r²SCAN+U run on Mg7NiMn6O14 (#148) finished: crystal density = 4.63 g/cc
r²SCAN+rVV10 run on IrV2O7 (#5) finished: ΔE_f = -1.82 eV/atom
r²SCAN+rVV10 run on Sc2Ag3Sb3 (#161) finished: crystal density = 6.87 g/cc, signed distance to the hull of all other phases (positive above) = 107 meV/atom, E_coh = 3.75 eV/atom, electronic density of states at the Fermi level N(E_F) = 0.09 per eV per atom
r²SCAN run on BaLaIn4 (Pmma) finished: net spin moment = 0.00 μ_B/atom
r²SCAN run on vanadium dioxide (VO2) (#15) finished: ΔE_f = -2.60 eV/atom [experiment: VO2 (P21/c): formation enthalpy -172 kcal/mol (298 K)]
r²SCAN+U run on FeMoF6 (#10) finished: ΔE_f = -2.69 eV/atom
the learned potential PET-MAD, at its own relaxed structure and not DFT's run on copper(I) fluoride (CuF) (#152) finished: mean atomic volume of the MLFF-optimized structure = 13.41 Å^3/atom, MLIP formation energy (MLIP-relaxed structures) = -1.053 eV/atom, ΔE_MLIP vs. competing phases (all phases MLIP-relaxed) = 223 meV/atom
r²SCAN+rVV10 run on LiMnAs (#129) finished: maximum on-site magnetic moment = 3.76 μB, saturation magnetic polarisation J_s = 0.00 T, min(E_non-FM) − E_FM = -494 meV per magnetic atom [experiment: ordered moment 3.72 μB (tetragonal, antiferromagnetic, for Mn, 1.6 K, neutron powder diffraction)]
r²SCAN run on Ni2TaSi (P21) finished: volume per atom = 12.3 Å^3/atom
r²SCAN run on CaFeIn3O4 (#160) finished: crystal density = 5.11 g/cc, signed distance to the hull of all other phases (positive above) = 185 meV/atom, E_coh = 4.39 eV/atom
HSE run on MgW2N4 (#166) finished: calculated lowest direct bandgap = 2.45 eV
r²SCAN+U fit to orders run on CrVO3 (#73), transition: Curie finished: θ_CW (fit to energies of magnetic configurations) = 29 K